{"formula": "fergusonite yttrium tantalate", "sg": "C2/c", "xc": "r2SCANh", "average volume per atom [Å³ per atom]": 12.2, "experiment": "YTaO4 (P2/c): volume = 12.22 Å³/atom (diffraction)"}